DFT results

[PBEsol+SOC] BaTiNi₂Sb₂ (R3m, #160), ε_[0001] = +2%, uniaxial: D(E) averaged from about 0.2 eV below to about 0.2 eV above EF = 0.488 states/eV per atom
[LDA] tetragonal W₅Si₃, ε_[001] = +2%, uniaxial: average volume per atom = 14.1 Å³ per atom
[RPBE] CoPd (P-6m2, #187), ε_[11-20] = -1.2%, uniaxial: D(E) averaged from about 0.2 eV below to about 0.2 eV above EF = 0.980 states/eV per atom, ⟨vF⟩ = 3.436 10⁵ m/s, spin polarization ratio near the Fermi energy = -72.86 %, largest atomic spin magnetic moment = 1.959 Bohr magnetons; vs observed: unstrained Co0.5Pd0.5 (alloy, Fm-3m): ordered moment 1.97 μB (for Co, magnetic diffuse neutron scattering)
[PBEsol] In2Ga3YN6 (P3m1), -1.5% biaxial strain in the (0001) plane: average volume per atom = 13.5 Å³ per atom
[PBE] Ta₂V₃Si (P6₃/mmc, #194): largest atomic spin magnetic moment = 0.000 Bohr magnetons
[GFN1-xTB (tight binding)] HfTi3O8 (Immm), +2% uniaxial strain along [010]: energy relative to the unstrained structure = 2.800 meV atom⁻¹, axial stress under uniaxial loading (tensile positive) = 4.510 GPa
[SevenNet-0 (machine-learned potential)] BaAl2ZrO6 (R32): average volume per atom = 11.1 Å³ per atom
[PBEsol] Al₂NP (P3m1, #156), (0001)-plane biaxial strain: -2%: min. optical phonon freq. at Γ (imag. as negative) = 143.4 cm^-1
[PBE] delta-MoN (P6₃mc, #186), ε_[0001] = -2%, uniaxial: average transverse strain = 0.685 %
[LDA] ZnSnO₂ (I4mm, #107): elastic modulus C11 = 131.9 GPa, elastic modulus C12 = 134.0 GPa, elastic modulus C13 = 56.83 GPa, elastic modulus C33 = 169.5 GPa, elastic modulus C44 = 27.12 GPa
[PBEsol] HfTa₂WC₄ (R3m, #160): D(E) averaged from about 0.2 eV below to about 0.2 eV above EF = 0.302 states/eV per atom
[PET-MAD-S 1.6+D3(BJ) (machine-learned potential)] Ga4PAs2Sb (Cm) (remark: without LO-TO splitting): highest optical phonon frequency at Γ = 348 cm^-1
[HSEsol] ZnSn₃O₄ (I4mm, #107), ε_[001] = -1%, uniaxial: calculated lowest direct bandgap = 2.476 eV
[rev-vdW-DF2] α-SnO (P4/nmm), +2.4% biaxial strain in the (001) plane: energy relative to the unstrained structure = 9.548 meV atom⁻¹, average in-plane stress (σxx + σyy)/2 (tensile > 0) = 3.604 GPa
[GLLB-SC] Zn2STe (P-4m2): me* = 0.14 mₑ
[AM05] ZnO (R-3m, #166), in the NiO lattice: G_VRH = 112.3 GPa, polycrystalline Young's modulus (Hill) = 300.1 GPa, elastic modulus C11 = 440.5 GPa, elastic modulus C12 = 221.6 GPa, elastic modulus C13 = 250.3 GPa, elastic modulus C33 = 422.9 GPa; vs observed: unstrained ZnO (P63mc): shear modulus 45.5 GPa (298 K, isotropic average from single-crystal elastic constants), Young's modulus 124 GPa (298 K)
[rigid-ion Morse (force field)] SrAl₂SnO₆ (P4/mmm, #123): average volume per atom = 10.4 Å³ per atom
[LDA] Hf₂ZrNiSi₄ (Pm, #6) (remark: doubtful: it includes the strain energy of another functional's geometry): ΔEf = -0.65 eV atom⁻¹
[PBEsol] ZrTiGe₂ (Pmma, #51), (001)-plane biaxial strain: -1%: D(E) averaged from about 0.4 eV below to about 0.4 eV above EF = 0.523 states/eV per atom, energy relative to the unstrained structure = 2.743 meV atom⁻¹, average in-plane stress (σxx + σyy)/2 (tensile > 0) = -2.654 GPa
[SevenNet-l3i5 (machine-learned potential)] Hf₃Zr₂C₄N (R3m, #160) (remark: without LO-TO splitting): highest optical phonon frequency at Γ = 661 cm^-1
[PBEsol] defect chalcopyrite CdGa2Te4 (I-4), -2% biaxial strain in the (100) plane: length of lattice vector c = 11.56 Å, theoretical density = 5.884 g/cm³, mean NN distance = 2.647 Å, distance from cadmium to the closest atom in its first coordination shell = 2.800 Å, first-shell Cd bond distance (max.) = 2.802 Å, strain component in the direction normal to (100) = 1.981 %; vs observed: unstrained CdGa2Te4 (I-4): c = 11.8 Å; unstrained CdGa2Te4 (defect chalcopyrite, I-4): density 5.77 g/cm³
[r²SCAN+rVV10] wurtzite BP (P6₃mc, #186): vL (polycrystal) = 11.67 km s⁻¹, S-wave velocity of the polycrystalline material = 7.671 km s⁻¹, Debye temperature from elastic constants = 1105 K; vs observed: BP (zincblende, F-43m): Debye temperature 1025 K
[PBEsol] pyrophanite (MnTiO₃) (remark: not the ground state; doubtful): mh* (harmonic average over directions) = 2.071 mₑ
[PBE] LuNbO₄ (P2/c, #13): average volume per atom = 11.9 Å³ per atom